Benchmark for C28H10F10 (P-1)

Volume: lab: 11.69 Å³/atom (160 K, diffraction) | calculated: r²SCAN+rVV10 11.16 Å³/atom